First-principles data

We ran GGA-PBE on a (010) slab of PtPdCu2 (C2/m, no. 12) (6.8 Å thick film) and found that its E_vac − EF is 4.6 eV. We ran SevenNet-0 (machine-learned potential) on LaScBiAlO6 (R3, no. 146) and found that its mean atomic volume is 13 Å³/atom. When a (100) slab of ordered Ga0.8Al0.2P (Imm2, no. 44) (7.8 Å thick film) is calculated with r2SCAN+D3(BJ) (remark: doubtful: the k-points may have missed a band edge, or a crossing of bands), the electron affinity is 4.1 eV. When an ultrathin sheet of ordered Sb2Se0.5Te2.5 (C2/m, no. 12) (1L) is calculated with r2SCAN+D3(BJ), the cleavage energy is 0.3 J/m^2. When an ultrathin sheet of CdI2-type magnesium diiodide (1L) is calculated with PBE+D3(BJ), the CBM effective mass is 0.39 m0. We ran GGA-PBEsol on the (001) surface of RuCoSi2 (P21) (9.1 Å film) and found that its E_vac − EF is 4.6 eV. We ran GGA-PBEsol on CsRbSBr3I3 (R3m, no. 160) (remark: doubtful) and found that its CBM effective mass is 0.27 m0. When a (11-20) slab of TiMoC (P3m1, no. 156) (4.5 Å thick film) is calculated with GGA-PBE, the ⟨dNN⟩ is 2.041 Å, the vertical distance between the film's topmost and bottommost nuclei is 2.999 Å and the minimum atomic pair distance r_min is 2.008 Å. We ran GGA-PBEsol on a neutral Si interstitial in SiGe (R-3m) (64-atom cell, Ge-rich) (remark: doubtful) and found that its E_f is 3.2 eV. We ran r²SCAN on a neutral O vacancy (site 2 of 2) in YIn2AlO6 (R3) (40-atom cell) and found that its calculated width of the largest electronic gap close to EF is 2.197 eV and its calculated HOMO-LUMO gap is 2.197 eV. When a sheet of C (R-3m) (3 layers) is calculated with HSE (remark: doubtful), the E_vac − EF is 4.3 eV. Measurements on C (graphene monolayer, P63/mmc) find a work function of 4.4 eV (monolayer, UPS). We ran vdW-DF-cx on the (100) surface of AuPS4 (I-4) (13.1 Å film) (remark: doubtful: it includes the strain energy of another functional's geometry) and found that its surface energy σ is -0.1 J/m^2. We ran r²SCAN on a (110) slab of calcium dicarbide-I (I4/mmm, no. 139) (8.1 Å thick film) and found that its surface energy σ is 0.5 J/m^2. We ran PBE+D3(BJ) on V substituting for Nb in NbW3Te8 (Pm) (1 in 4) and found that its DOS within ~0.4 eV of EF is 0.314 states/eV per atom. We ran GGA-PBE on magnesium tin nitride (MgSnN2) (P-6m2, no. 187) (remark: doubtful) and found that its DOS within ~0.4 eV of EF is 0.075 states/eV per atom. When fluorite cadmium difluoride is calculated with GGA-PBE, the calculated minimum direct energy gap is 3.406 eV. Experiment gives it a smallest direct gap of 8.4 eV.